With MS-B86bl, we obtain for InGa3AlP5 (space group Cm) (remark: doubtful) an electron effective mass m* of 0.39 m_e.
Calculations on a neutral vacant bromine site (2-fold site) in SnBr2 (space group Pnma) (24-atom simulation cell) with BEEF-vdW yield a total magnetic moment per cell of 0.999 μ_B and a largest atomic spin magnetic moment of 0.173 μ_B.
Calculations on a substitutional rhenium impurity at the manganese site in VMn2Al5 (space group I4/mmm) (1 in every 8 substituted) with PBEsol+DMFT yield a maximum long-time d-shell magnetic moment in the paramagnetic phase of 2.427 μ_B and a largest unscreened (instantaneous) d-shell local moment of 2.845 μ_B.
Calculations on SrPbBaBN3 (space group I4/mmm) with PET-MAD-S 1.6 (machine-learned potential) yield an average volume per atom of 18.7 Å³/atom.
Calculations on Cs3RbAg2Bi2 (space group Pm) with WC (remark: doubtful: it includes the strain energy of another functional's geometry) yield an E_form of -0.31 eV per atom.
Calculations on the (010) NiWO4 surface (space group P2_1/c) (7.0-Å-thick slab) with r2SCAN yield a theoretical VBM–CBM gap of 1.52 eV. Measurements on bulk NiWO4 (monoclinic wolframite, P2/c) find a band gap of 3.0 eV (powder, 300 K, optical absorption).
With HISS, we obtain for the (101) Mg4Au5Al surface (space group P4/mmm) (12.7-Å-thick slab) (remark: doubtful: it includes the strain energy of another functional's geometry) a surface energy of 1.15 J/m^2.
With LDA, we obtain for the (11-20) surface of Ti2SnN (space group P63/mmc) (4.7 Å film) (remark: doubtful: it includes the strain energy of another functional's geometry) a surface energy of 1.93 J/m^2.
Calculations on the (11-20) surface of NaGdSe2 (space group R-3m) (4.1 Å film) with HSEsol yield a conduction band minimum below the vacuum level of 2.58 eV.
Calculations on Cu2SiS2Se (space group Imm2) with mBEEF yield an electron effective mass m* of 0.36 m_e.
With PBEsol, we obtain for a substitutional silver impurity at the tantalum site in A15 Ta3Au (1 in every 24 substituted) a substitution energy E_sub of 0.78 eV.
With MACE-MPA-0 (machine-learned potential), we obtain for Hf10Ga6N (space group P-31m) a single-crystal elastic constant C44 of 76.05 GPa, a Poisson's ratio (Hill) of 0.240, an aggregate compressional wave velocity VP of 4.325 km s⁻¹, a vt (polycrystal) of 2.530 km s⁻¹ and a Debye temperature (elastic) of 318.1 K.
With r2SCAN, we obtain for the (0001) Pd3Te2 surface (space group R32) (10.6-Å-thick slab) a mean distance to the closest neighbouring atom of 2.654 Å, a film thickness measured between the outermost atomic centers of 9.167 Å and a minimum distance between any two atoms of 2.624 Å.
With PBEsol+SOC, we obtain for Cs4RhO4 (space group C2/m) (remark: doubtful) a hole conductivity effective mass (directional harmonic mean) of 2.554 m_e.
Calculations on the (11-20) Zr3TiAs4 surface (space group P3m1) (7.5-Å-thick slab) with r2SCAN+SOC (remark: doubtful: it includes the strain energy of another functional's geometry) yield a surface energy of 1.47 J/m^2.
With mBJ, we obtain for NaGeSb (space group P63mc) a theoretical max. energy gap near EF of 0.569 eV and a theoretical highest occupied to lowest unoccupied eigenvalue gap of 0.569 eV.
With r2SCAN, we obtain for Ti8Si2C3N3 (space group P-3m1) an E_form of -1.31 eV per atom.
With r2SCAN+SOC, we obtain for In substituting for Zn in LaZnSi (space group P63/mmc) (1 in 12) a DOS near EF (about ±0.4 eV) of 0.529 states/eV per atom.
With r2SCAN+SOC, we obtain for TiNbRu6 (space group P4/mmm) a DOS near EF (about ±0.4 eV) of 1.130 states/eV per atom.
With HSE06, we obtain for a neutral cadmium-on-zinc antisite defect in CdZn2STe2 (space group I-4m2) (pure-element reservoirs, 30-atom supercell) a ΔEf of 0.11 eV.
With PBEsol, we obtain for Pb3Sn3S2Se4 (space group P-3m1) a theoretical VBM–CBM gap of 0.00 eV.
Calculations on a substitutional tungsten impurity at the cobalt site in PdCoO2 delafossite (with 25% tungsten) with LDA (VWN) yield a DOS near EF (about ±0.4 eV) of 0.631 states/eV per atom.
With SCAN+rVV10, we obtain for TaNbP4 (space group P-1) (remark: doubtful: it includes the strain energy of another functional's geometry) an E_form of -0.74 eV per atom.
Calculations on a slab model of the (101) surface of W2Cr (t_film ≈ 12 Å, surface ∥ parent {310}_cubic, outermost W → Mo) with r2SCAN yield a theoretical VBM–CBM gap of 0.00 eV.
Calculations on the (110) Pd2AgSn surface (space group Fm-3m) (9.0-Å-thick slab) with r2SCAN+SOC yield a work function Φ of 4.69 eV.
Calculations on Ni substituting for Hg in HgO (space group P3221) (1 in 12) with TM yield a total magnetic moment per cell of 2 μ_B and a largest atomic spin magnetic moment of 1.574 μ_B.
With PBEsol+DMFT, we obtain for a neutral vacant platinum site (site 1 of 4) in V2Pt9Zn (space group P4/mmm) (48-atom simulation cell) a maximum long-time d-shell magnetic moment in the paramagnetic phase of 0.896 μ_B and a largest unscreened (instantaneous) d-shell local moment of 2.030 μ_B.
With HISS, we obtain for the (101) surface of Y5Ag (space group P4/mmm) (13.6 Å film) a theoretical VBM–CBM gap of 0.00 eV.
With rVV10, we obtain for a freestanding sheet of Zr2PS2 (space group R-3m) (1 layer thick) a work function Φ of 5.58 eV.
With r2SCAN, we obtain for a neutral gallium-on-chromium antisite defect in Cr2GaC (space group R-3m) (pure-element reservoirs, 28-atom supercell) (remark: doubtful: it includes the strain energy of another functional's geometry) a ΔEf of 1.01 eV.
With HSE06, we obtain for the (100) MnFe7 surface (space group I4/mmm) (7.9-Å-thick slab) a net magnetic moment μ of 2.92 μB/atom.
Calculations on a neutral P vacancy (3-fold site) in CaAsP2 (space group P-1) (32-atom cell, from the pure elements) with LDA (remark: doubtful: it includes the strain energy of another functional's geometry) yield a ΔEf of 1.91 eV.